First-principles data

In the lab, CoSn2 (I4/mcm) shows a volume of 18.42 Å³/atom (diffraction). Within r2SCAN, CoSn2 in Fm-3m is found to have a volume of 19 Å³/atom.
K2TiO3 in Cmcm was studied in r2SCAN, where its electronic permittivity equals 3.14.
Within HSE06 with spin-orbit coupling, CsPbH3 in Pm-3m is found to have a band gap by HSE06 with spin-orbit coupling of 0.28 eV and a topological band gap by HSE06 of 0.00 eV.
(NH4)3Si4H8Cl3 in P2 was studied in HSE06, where its computed least direct gap equals 3.86 eV.